formula, space group, case, method, remark, result, measured
TaNbPt3, Cmcm, -, r2SCAN meta-GGA, -, formation energy from the elements -0.66 eV/atom, -
AgCuZnTiSe4, #82, -, GGA-PBEsol, without LO-TO splitting, maximum zone-center phonon frequency (no LO-TO splitting) 313 1/cm, -
Tl2PdClBr3, #38, -, RS-DDH, -, theoretical Eg 2.79 eV, -
RbK3S2, #115, -, GGA-PBEsol, -, zero-frequency electronic refractive index (directional average) 1.788; birefringence Δn (ne − no) 0.001, -
Pb3SnTe4, #12, -, LAK, doubtful, directionally averaged hole effective mass (harmonic mean) 0.153 m_0, -
Cd2Zn4SeS5, #1, -, Stillinger-Weber (force field), -, atomic volume 22.0 Å³/atom, -
NiAgIn4, #123, -, AM05, -, formation energy from the elements -0.08 eV/atom, -
CuCoZnGa, #216, -, HSE06 hybrid DFT, -, density of states within about 0.2 eV of the Fermi energy 0.195 states/eV per atom; spin polarization ratio near the Fermi energy -11.36 %; largest atomic spin magnetic moment 1.847 Bohr magnetons, -
ZrNi6Al, #123, -, DFT-LDA, doubtful: it includes the strain energy of another functional's geometry, formation energy from the elements -0.49 eV/atom, -
Li5AgCu4, #65, -0.75% axial strain in the [100] direction, GGA-PBEsol, without LO-TO splitting, maximum zone-center phonon frequency (no LO-TO splitting) 451 1/cm, -
Ag2HgSiS2Se2, Fmm2, -, r2SCAN+SOC, -, "theoretical direct gap Eg,dir 0.678 eV", -
CsRbCd2P2, #164, -, r2SCAN meta-GGA, -, average electron effective mass 0.08 m_0, -
TiRuAl2, #123, -, OFR2, -, atomic volume 14.7 Å³/atom, -
B5P3AsSb, R3m, -, PET-OMat-S (machine-learned potential), -, frequency of the lowest Γ-point optical mode (negative values denote imaginary frequencies) 88.82 1/cm, -
CuAlSe2, P42/m, -, r2SCAN meta-GGA, -, mass density 3.919 g/cm^3; mean nearest-neighbour distance 2.308 angstrom; lattice constant a 5.855 angstrom; c-axis length 6.142 angstrom; average nearest-neighbor distance at the 2-coordinate Cu site 2.270 angstrom, "CuAlSe2 (chalcopyrite, I-42d): density = 4.69 g/cm³ (298 K)"
Sc4As3S, #65, +2% (001) biaxial strain, HISS, -, atomic volume 20.2 Å³/atom, -
InGaTeS5, #1, -, BLYP, -, theoretical Eg 1.87 eV, -
La3Hf2ScGa6, #65, -, HISS, doubtful: the cell and its end members may not have kept one structure, ΔE_mix vs. P4/mmm LaScGa2 and P4/mmm LaHfGa2 -0.197 meV per atom, -
Ba3CdO4, #65, -, GGA-PBEsol, -, average electron effective mass 0.32 m_0, -
CuPN2, I-42d, +1.6% uniaxial strain along [001], r2SCAN meta-GGA, -, lattice constant a 4.433 angstrom; c-axis length 7.794 angstrom; mass density 5.313 g/cm^3; mean nearest-neighbour distance 1.759 angstrom; minimum first-shell distance around N 1.647 angstrom; distance from N to its farthest first-shell neighbor 1.647 angstrom, "unstrained CuPN2 (I-42d): a = 4.503, c = 7.616 Å (powder X-ray diffraction)"
tI16-B2CO, -, -, evGW0@r2SCAN, -, "theoretical direct gap Eg,dir 5.405 eV", -
InGa2BAs3P, #8, -, PET-OMat-S (machine-learned potential), -, formation energy from the elements -0.09 eV/atom, -
Be6Te5O, #157, -, DFT-LDA, -, formation energy from the elements -0.63 eV/atom, -
HfSi2GeO8, #35, -, SevenNet-l3i5 (machine-learned potential), -, atomic volume 9.6 Å³/atom, -